B2 cesium chloride, r2SCAN+rVV10 optimized structure by r2SCAN with spin-orbit coupling, by independent particles and with the shift to HSE06's gap, at long wavelengths → real part of the refractive index 1.68, optical anisotropy Δn 0.000 [expt.: refractive index = 1.64 (cubic, single crystal, at 589 nm, 298 K)]
BaHo2CuO5 (Pnma) by BLYP → a 12.322 angstrom, unit-cell parameter b 5.743 angstrom, c lattice constant 7.344 angstrom [expt.: a = 12.182, b = 5.663, c = 7.134 Å (diffraction, on the paper's own axes)]
C15 NbCr2 (Fd-3m) by optB86b-vdW → a 6.902 angstrom [expt.: a = 6.99 Å]
KDP-type ADA by DFT-HSE06 → ε_inf 2.34
hexagonal intermetallic Hf₅Sn₃ (No. 193) by r2SCANh → a 8.401 angstrom, c lattice constant 5.696 angstrom [expt.: a = 8.39 Å (Mn5Si3 type)]
KFeO2 (Pbca) by vdW-DF-cx → a 5.520 angstrom, unit-cell parameter b 11.102 angstrom, c lattice constant 15.869 angstrom [expt.: a = 5.6, b = 11.26, c = 15.941 Å (320 K, neutron powder diffraction, on the paper's own axes)]
vacancy-ordered double perovskite cesium hexaiodotellurate by LAK → E_f -0.91 eV/atom
α-SnSe (Pnma), on the r2SCAN+rVV10 structure by RPA → cohesion energy 3.33 eV/atom [expt.: cohesive energy = 619 kJ/mol (heats of formation)]
orthorhombic sodium boride (NaB₁₅) (No. 74) by BEEF-vdW → E_f -0.06 eV/atom
orthorhombic bixbyite manganese sesquioxide by DFT-PBEsol → E_f -1.62 eV/atom [expt.: formation enthalpy = -958 kJ/mol (orthorhombic)]
chalcopyrite silver indium telluride by DFT-HSE06 → calculated direct band gap 0.99 eV [expt.: smallest direct gap = 1.12 eV (300 K, absorption)]
K3Cu3Th2S7 (Cmcm) by rVV10 → E_f -1.39 eV/atom
hexagonal neodymium nickel boride (Nd₃Ni₁₃B₂) (No. 191) by MS2 → a 4.963 angstrom, c lattice constant 10.761 angstrom [expt.: a = 5.005, c = 10.904 Å (diffraction)]
scheelite-type barium molybdate by r2SCANh → calculated direct band gap 5.44 eV [expt.: optical gap = 4.3 eV (scheelite, powder, solid-state synthesis at 900 C, crystallite size 154 nm, UV-Vis absorption)]
Zn2MoO4(TeO3) (P21) by revTPSS → calculated VBM–CBM gap 3.42 eV
Ruddlesden-Popper strontium orthotitanate by PBE+D3 → ε_inf 4.98 [expt.: electronic permittivity = 4.5 (powder, infrared reflectivity fit)]
tetragonal mercury indium telluride (HgIn₂Te₄) (No. 121), r2SCAN+rVV10 optimized structure by r2SCAN+rVV10 with independent particles and G0W0's gap → ε_inf 9.31 [expt.: electronic permittivity = 8.53 (defect stannite, single crystal, along c, 300 K, infrared reflectivity)]
tetragonal holmium orthophosphate (No. 141) by revPBE → cell volume per atom 12.4 Å³ per atom [expt.: volume = 11.86 Å³/atom (diffraction)]
ThSi2-type uranium disilicide by r2SCANh (remark: in its own antiferromagnetic order) → magnetic moment 0.00 μB/atom
orthorhombic manganese niobate (No. 60) by DFT-PBE → ε_inf 6.97
MnPSe3 (R-3) by RPBE (remark: it relaxed far from the starting structure; in its own antiferromagnetic order) → magnetic moment 0.00 μB/atom
rhombohedral chromium(III) bromide by DFT (LDA) (remark: without LO-TO splitting) → top zone-centre optical mode 305 1/cm [expt.: highest zone-centre phonon = 278 cm⁻¹ (rhombohedral BiI3 type, single crystal, Raman spectroscopy)]
klockmannite copper monoselenide (No. 194) by DFT-PBEsol → E_f -0.10 eV/atom [expt.: formation enthalpy = -39.5 kJ/mol, or -0.205 eV/atom (α, 298.15 K, direct synthesis calorimetry)]
cubic sodium chlorate by PET-OMATPES (a learned potential that was trained on r2SCAN), at its own relaxed structure and not DFT's → cell volume per atom 13.7 Å³ per atom [expt.: volume = 14.24 Å³/atom (diffraction)]